Within PBE+D3(BJ), InGaS2 (R3m, No. 160) (remark: doubtful) is found to have an average ε∞ of 7.008. Rh2ZnGe3 (Fmm2, No. 42) was studied in PET-MAD-S 1.6 (machine-learned potential), where its arithmetic mean of the Voigt and Reuss shear moduli equals 44.91 GPa and its Young's modulus (Voigt–Reuss–Hill average) equals 121.1 GPa. Within PET-OMat-S (machine-learned potential), NaS (P63/mmc, No. 194) (at p = 6 GPa) is found to have a mean atomic volume of 19.1 A^3/atom. When NaS (R-3m) at ambient pressure is measured, the volume is 26.23 Å³/atom (diffraction). CaGa2 (P63/mmc, No. 194) was studied in DFT (PBE), where its formation energy per atom equals -0.52 eV atom⁻¹. Experimentally, CaGa2 (P63/mmc) has a formation enthalpy of -116 kJ/mol (give or take 0.05, at 298 K, by liquid-gallium solution calorimetry).